Computed values

Compound & Space group & System & Theory & Calculated energy band gap [eV] & expt. \\
\hline
CrSc$_2$H$_6$(111) surface & Fm$\bar{3}$m, #225 & 7.5 Å film & HISS & 1.87 & - \\
MgPd4Sn2 & R-3m & (0001) surface, 21.7 Å film & HISS & 0.00 & - \\
NbPdSi & Pnma & (110) surface, 4.9 Å film & HISS & 0.00 & - \\
ordered Ba$_{0.5}$Ca$_{0.5}$F(10$\bar{1}$0) surface & R$\bar{3}$m, #166 & 11.3 Å film & hybrid DFT (HSE06) & 0.00 & - \\
AlInSe$_3$ & Cmc2$_1$, #36 & - & rMGGAC & 2.32 & - \\
face-centered cubic iridium(311) surface & - & 10.4 Å film & r²SCAN+SOC & 0.00 & bulk Ir (Fm-3m): band gap = 0 eV (a metal, no gap) \\
Al$_2$AgNi$_3$Ti$_6$ & I4mm, #107 & - & HSEsol & 0.00 & - \\
ordered In$_{0.2}$Ga$_{0.8}$Sb(100) surface & Imm2, #44 & 8.8 Å film & hybrid DFT (HSE06) & 1.15 & - \\